DFT results

Crystal	Symmetry	Case	Theory	Volume [Å³/atom]	experiment
TaPt3	Pm-3m	-	PET-OMat-S (machine-learned potential)	15.9	TaPt3 (Pmmn): volume = 15.39 Å³/atom (diffraction)
ScNiZn4	P-6m2	-	MACE-MPA-0 (machine-learned potential)	15.1	-
SnCl2	C2/m	-1.2% (100) biaxial strain	LDA	25.0	unstrained SnCl2 (Pnma): volume = 26.49 Å³/atom (diffraction)
Ca4AuCu	I422	-1% (001) biaxial strain	r2SCAN	28.6	-